Within HSE06@PBE, LaP3O9 (C2221) is found to have a theoretical widest gap near the Fermi level of 7.668 eV and a theoretical gap between filled and empty levels of 7.668 eV.

Within DFT-LDA, the (1 1 0) palladium surface (12.3 Å film) is found to have a density of states within about 0.2 eV of the Fermi level of 2.270 states/eV per atom.

Within PET-OMat-S (machine-learned potential), neutral Vac_Ga (next to 1 As, 2 P and 1 Sb) in Ga₆PAs₃Sb₂ (P1) (24-atom cell, from the pure elements) is found to have a formation energy of 2.7 eV.

Within DFT (PBEsol), the (11-20) MgZn₂Te₃ surface (P3m1) (6.5 Å film) is found to have an electron affinity of 3.7 eV.

Ga_Si (next to 3 Ge and 1 Si) in ordered Si₀.₅Ge₀.₅ (R3m) (under +2.4% of biaxial strain in the (0001) plane ({111} on the underlying cubic axes), 1 in 16) was studied in DFT (PBEsol), where its lattice constant a equals 8.044 Å, its lattice constant c equals 9.552 Å, its mean distance from the doped site to its 4 nearest neighbours equals 2.458 Å and its change in volume per atom equals 0.163 %.

BiScTe₃ (Cm) was studied in PET-MAD-S 1.6+D3(BJ) (machine-learned potential), where its shear modulus (Hill average) equals 22.53 GPa, its Young's modulus (Hill average) equals 55.80 GPa and its Poisson's ratio (Hill average) equals 0.238.

A neutral Ge interstitial in hexagonal-diamond Ge (P63/mmc) (48-atom cell) was studied in r²SCANh, where its largest spin moment on one atom equals 0.035 μB.

HfTaW₂O₈ (P-1) was studied in LAK, where its density of states within about 0.4 eV of the Fermi level equals 0.396 states/eV per atom.

A neutral Pb vacancy in Ba3HfPb2O9 (P4/mmm) (30-atom cell) was studied in r2SCAN meta-GGA, where its mean outward shift of the defect site's first shell of neighbours equals 0.083 Å and its largest shift of a host atom equals 0.183 Å.

Within DFT-LDA, ordered Sn₀.₃₇₅Si₀.₁₂₅Ge₀.₅ (P-43m) is found to have a density of states within about 0.4 eV of the Fermi level of 0.072 states/eV per atom.

orthorhombic platinum silicide was studied in r2SCAN meta-GGA, where its lattice constant a equals 5.618 Å, its lattice constant b equals 3.612 Å, its lattice constant c equals 5.943 Å, its density equals 12.29 g/cm³, its mean distance to the nearest neighbour equals 2.416 Å and its shortest distance between two atoms equals 2.416 Å. As measured, it has a = 5.61, b = 3.6, c = 5.95 Å (powder, X-ray diffraction, on the paper's own axes) and a density of 12.4 g/cm³ (orthorhombic, 298 K).

Within DFT (PBE), Hf₂WTi₂C₅ (R3m) (remark: doubtful: it includes the strain energy of another functional's geometry) is found to have a formation energy of -0.7 eV per atom.